r²SCAN+rVV10 run on titanium(III) oxyfluoride (P4/mmm, tetragonal) finished: volume = 11 Å³ per atom
DFT (PBE) run on NaNdC2O6 (Pmc2_1, orthorhombic) finished: volume = 12 Å³ per atom
DFT (r2SCAN) run on SnTi5 (Cmmm, orthorhombic) finished: volume = 18 Å³ per atom
DFT (r2SCAN) run on FeMnTh (Imma, orthorhombic) finished: volume = 18 Å³ per atom
LAK run on SrKP (P6_3/mmc, hexagonal) finished: volume = 28 Å³ per atom
DFT (r2SCAN) run on AuPa3 (Cccm, orthorhombic), without spin polarization finished: volume = 24 Å³ per atom
r²SCAN+U run on Ti6O11 (Amm2) finished: volume = 12 Å³ per atom [lab value: Ti6O11 (P-1): volume = 10.52 Å³/atom (diffraction)]
DFT (r2SCAN) run on IrNiCo2Fe4 (P4/mmm, tetragonal) finished: volume = 12 Å³ per atom
DFT (r2SCAN) run on AlAgCs2C6 (Amm2, orthorhombic) finished: volume = 23 Å³ per atom
r²SCAN+rVV10 run on Tl2ZnSnSe4 (P42/mcm) finished: volume = 27 Å³ per atom
DFT (r2SCAN) run on Tl4CsCl5 (R-3m, rhombohedral) finished: volume = 35 Å³ per atom
DFT (r2SCAN) run on AlPd4Mn2Sb (P4/mmm, tetragonal) finished: volume = 16 Å³ per atom